Calculated properties

MnNiO2 in P4/mmm, (110) surface, 6.5 Å film; PET-OMat-S (machine-learned potential) (remark: not the ground state); surface energy 0.6 J/m2
Zn2CdMgSe3S in Cm; DFT (r2SCAN) (remark: doubtful: it includes the strain energy of another functional's geometry); energy of mixing from MgCdZn2Se4 and MgCdZn2S4 in the Cm structure -5.731 meV/atom
Ti2SrBaO6 in Cm; DFT-PBEsol; calculated widest gap near the Fermi level 1.940 eV; calculated gap between filled and empty levels 1.940 eV; vs measured: Ba0.5Sr0.5TiO3 (alloy, Pm-3m): optical gap = 3.96 eV (film)
ScBiSb2Te6, sheet; hybrid DFT (HSE06); calculated widest gap near the Fermi level 1.283 eV; calculated gap between filled and empty levels 1.283 eV
Co2WVSi2 in Pmc21; DFT-PBEsol; elastic Debye temperature 540.4 K
Nb3B2 in P4/mbm, (100) surface plane, thickness t = 9.3 Å; r2SCAN+rVV10; work function 4.0 eV; vs measured: Nb3B2 (P4/mbm): work function = 3.37 eV (298 K)
NiPdSi2 in Pmn21, (010) surface plane, thickness t = 5.4 Å; DFT-PBEsol; surface energy 1.9 J/m2
Al3AsN2 in Cmc21; MACE-MPA-0 (machine-learned potential); elastic Debye temperature 550.2 K
Ga3AsN2 in Cmc21; DFT-PBEsol; calculated band gap 1.3 eV
HfSrTe6 in Amm2; PBE+D3(BJ); formation energy -0.7 eV/atom
TaFeBa2O6 in P4/mmm; DFT (r2SCAN) (remark: not the ground state); net magnetic moment 0.5 μB/atom
InScO3 in R-3, (0001) surface plane, thickness t = 9.7 Å; DFT-PBE; ionization energy 6.2 eV
CdZnS2 in P3m1, (11-20) surface, 3.9 Å film; PBE0@PBE; ionization energy 7.4 eV
monoclinic HfO2, (001) surface plane, thickness t = 7.8 Å; DFT-PBEsol; electron affinity 2.9 eV; vs measured: HfO2 (phase not stated): electron affinity = 2.5 eV
RbBS3 in P21/c; DFT (r2SCAN); volume 24 Å³/atom; vs measured: volume = 23.33 Å³/atom (diffraction)
Mg3FCl5 in P3m1, neutral V_F defect, periodic cell with 36 atoms; PBE+D3(BJ); mean outward shift of the defect site's first shell of neighbours 0.085 Å; largest shift of a host atom 0.100 Å
Zr3TiSSe7 in P3m1; DFT-PBE; density of states within about 0.4 eV of the Fermi level 0.211 states/eV per atom
NbWSSe3 in Pmm2, Ta substituting for Nb (next to 4 S and 2 Se), 1 in 4; r2SCAN+rVV10; lattice constant a 3.352 Å; lattice constant b 12.81 Å; lattice constant c 5.807 Å; mean distance from the doped site to its 6 nearest neighbours 2.505 Å; change in volume per atom -0.051 %
AlN, (10-10) surface plane, thickness t = 13.5 Å; HSE06@PBE; electron affinity 2.6 eV; vs measured: AlN (wurtzite, P63mc): electron affinity = 1.9 eV (298 K)
Hg3S2Se in Cm; DFT-PBEsol; lattice constant a 7.296 Å; lattice constant b 12.64 Å; lattice constant c 7.307 Å; density 7.787 g/cm³; mean distance to the nearest neighbour 2.559 Å; β of the conventional cell 109.5 °
α-cristobalite SiO2, Sb_Si defect, x_Sb = 12.5%; HSE06@PBE; calculated widest gap near the Fermi level 3.309 eV; calculated gap between filled and empty levels 1.853 eV; net spin moment of the cell 1 μB; largest spin moment on one atom 0.184 μB; vs measured: undoped SiO2 (α-quartz, P3121): band gap = 8.9 eV
W4Ge3Si5 in Amm2, neutral V_W defect (next to 1 Ge and 9 Si), periodic cell with 24 atoms; r2SCAN+rVV10; density of states within about 0.4 eV of the Fermi level 0.201 states/eV per atom
Nb3Ir in Pm-3n, neutral Ir vacancy, 32-atom cell; DFT (r2SCAN); density of states within about 0.4 eV of the Fermi level 0.773 states/eV per atom
Ti3ZrN4 in Pm-3m, neutral Ti_Zr defect, periodic cell with 32 atoms; DFT (r2SCAN); mean outward shift of the defect site's first shell of neighbours -0.052 Å; largest shift of a host atom 0.052 Å